First-principles data

## TiZr2Zn3 (P4/mmm)
HSE06 results
remark: without LO-TO splitting
highest zone-center phonon: 235 cm-1

## AuGa (Pnma)
r2SCAN results
remark: without LO-TO splitting
highest zone-center phonon: 200 cm-1

## BaAg2SiSe2Te2 (C2)
r2SCAN results
remark: without LO-TO splitting
highest zone-center phonon: 411 cm-1

## Ti6Al3CN2 (C2/m)
r2SCAN results
remark: without LO-TO splitting
highest zone-center phonon: 683 cm-1

## Ti4Ta4CrMo (P-1), under biaxial strain of -2.4% in the (001) plane
PBEsol results
remark: without LO-TO splitting
highest zone-center phonon: 253 cm-1

## GaZn2SbSO5 (P1)
r2SCAN results
remark: without LO-TO splitting
highest zone-center phonon: 666 cm-1

## wolframite-type indium tantalate, under biaxial strain of -0.5% in the (001) plane
HSE06 results
remark: without LO-TO splitting
highest zone-center phonon: 838 cm-1
measured: unstrained InTaO4 (P2/c): highest zone-centre phonon 829 cm⁻¹ (powder, Raman scattering)

## WC-type niobium mononitride (P-6m2), at p = 7.5 GPa
r2SCAN results
remark: without LO-TO splitting
highest zone-center phonon: 560 cm-1